Computed values

In₃SnO₆ (space group R3̄) was studied in HSE06, where its volumetric mass density equals 6.90 g cm⁻³ and its ΔE vs. competing phases equals 124 meV atom⁻¹.

Within r2SCAN, Lu16Bi15NbO48 (space group P1) (remark: the magnetic order is undecided) is found to have a net magnetic moment μ of 0.03 Bohr magnetons per atom.

Within RPA on RPBE's orbitals, for r2SCAN's lowest face, Er2CoAl4Ge2 (space group I4/mmm) is found to have a γ_RPA of 1.20 J/m².

Within r2SCAN, MnFeCo₂P₂ (space group Pmc2₁) is found to have a net magnetic moment μ of 0.86 Bohr magnetons per atom.

In the lab, LiNb3O8 (P21/c) shows a band gap of 3.89 eV (powder, optical absorption edge). Within HSE06, LiNb3O8 (space group P21/c) is found to have a computed min. direct gap of 4.78 eV, a volumetric mass density of 5.00 g cm⁻³ and a ΔE vs. competing phases of -2 meV atom⁻¹.

CdAl₄As₄S (space group R3m) was studied in HSE06, where its net magnetic moment μ equals 0.00 Bohr magnetons per atom.

Within r2SCAN, Ca₂PdGa₃ (space group Cm) is found to have a volumetric mass density of 5.30 g cm⁻³, a ΔE vs. competing phases of -7 meV atom⁻¹, an energy of cohesion of 3.49 eV/atom and a DOS at E_F of 0.32 per eV per atom.

As measured, BaWO4 (I41/a) has a static permittivity of 8.2 (ceramic, microwave). Within r2SCAN, scheelite-type BaWO4 (space group I41/a) is found to have a static k value of 8.7.

Within r2SCAN, Gd2AgIn3 (space group Pmm2) is found to have a shear modulus of 43 GPa and a Young's modulus of elasticity of 105 GPa.

As measured, La3Ta0.5Ga5.5O14 (alloy, langasite type, P321) has a density of 6.12 g/cm³ (single crystal, 298 K). Within r2SCAN, La₆Ga₁₁TaO₂₈ (space group C2) is found to have a volumetric mass density of 6.13 g cm⁻³, a ΔE vs. competing phases of 2 meV atom⁻¹ and an energy of cohesion of 5.84 eV/atom.

Ti₂Be₁₇ (space group R3̄m) was studied in r2SCAN, where its net magnetic moment μ equals 0.00 Bohr magnetons per atom.

In2AsP (space group P-4m2) was studied in r2SCAN+rVV10, where its incompressibility equals 65 GPa.

Within r2SCAN, the La₂MgCo₂ (010) surface (space group Cmmm) is found to have a surface energy per unit area of 0.69 J/m².

Hg₂GeSe₄ (space group I4̄) was studied in r2SCANh, where its net magnetic moment μ equals 0.00 Bohr magnetons per atom.

Within HSE06, Ba8W7MoN24 (space group P1) is found to have a computed band-gap energy of 2.23 eV.

Within r2SCAN, the CuSn₂Sb₃ (001) surface (space group Cc) is found to have a surface energy per unit area of 0.53 J/m².

Zn₂GaPN₄ (space group Pmn2₁) was studied in HSE06, where its computed min. direct gap equals 3.65 eV.

Within r2SCAN, the B interstitial (Bᵢ) in LaIrO₃ (space group Pnma) is found to have a binding energy (BE) of one additional B atom of -0.79 eV, a ΔV on adding one B atom of 9.3 Å3 and a M_tot(host cell + one B atom) − M_tot(host cell) of 1 μ_B.

Within r2SCAN, the Nb₄BeC₂ (130) surface (space group Cmcm) (remark: on (130), with the saddle 0.73 eV below the gas) is found to have a ΔE‡_diss from NH₃(g) (r²SCAN) of 0.00 eV.

The (101) surface of Ca3Ga2O6 (space group I4/mmm) was studied in r2SCAN, where its semilocal electron affinity χ = E_vac − E_C equals 2.84 eV and its VBM depth below vacuum (semi-local functional) equals 5.06 eV.

The (001) surface of Rb2BaNb2O7 (space group I4/mmm) was studied in r2SCAN, where its ionization potential equals 3.63 eV.

Sr₇In₃N₂ (space group Cmmm) was studied in r2SCAN+rVV10, where its maximum atomic magnetic moment μ_max equals 0.21 μ_B, its magnetisation μ_0M equals 0.00 T, its magnitude of the spin polarization at the Fermi level equals 0.00 % and its energetic preference for ferromagnetism over the lowest-lying alternative ordering equals -18 meV per magnetic atom.

the Zr₈O₂N₃ (001) surface (space group C2/m) was studied in r2SCAN, where its work function Φ equals 4.03 eV.

Within r2SCAN, ScPd₂Si (space group Pnma) is found to have a shear modulus of 57 GPa and a Young's modulus of elasticity of 152 GPa.

PtGeAs (space group P2/m) was studied in r2SCAN, where its net magnetic moment μ equals 0.00 Bohr magnetons per atom.

Within r2SCAN, Ca2MgP2 (space group Cmc21) is found to have a net magnetic moment μ of 0.00 Bohr magnetons per atom.

Within r2SCAN, the WC-type ruthenium monoboride (112̄2) surface is found to have a work function Φ of 4.36 eV.

the stannite Cu₂HgGeTe₄ (001) surface (space group I4̄2m) was studied in r2SCAN (remark: on (001), next to Cu and Te), where its ΔE‡_diss from H₂(g) (r²SCAN) equals 1.782 eV, its final-state energy for H₂ dissociation onto adjacent sites (r2SCAN) equals 1.65 eV and its transition-state energy E_TS for dissociative adsorption of H₂ (r²SCAN) equals 1.78 eV.

Within r2SCAN, Ir₂Ge₃ (space group P6₃/mmc) is found to have an incompressibility of 176 GPa.

Within G₀W₀@r2SCAN, before the exciton, Cs₃Bi₂I₆Cl₃ (space group P3̄m1) is found to have a computed fundamental gap from G0W0 without electron–hole interaction of 3.44 eV.

D019 Ni₃Sn was studied in r2SCAN, where its spin polarization of the current (negative for minority spin) equals 0.00 %, its smallest principal value of the plasma frequency tensor equals 3.37 eV, its largest plasma energy ħω_p along any direction equals 5.25 eV, its ρλ figure of merit equals 12.8 10⁻¹⁶ Ω m², its resistivity–mean free path product along the most favorable axis equals 7.6 10⁻¹⁶ Ω m² and its ρλ along the worst axis equals 19.4 10⁻¹⁶ Ω m².

The (10-10) surface of ZnMoN2 (space group P63mc) was studied in r2SCAN+rVV10, where its surface energy per unit area equals 2.92 J/m².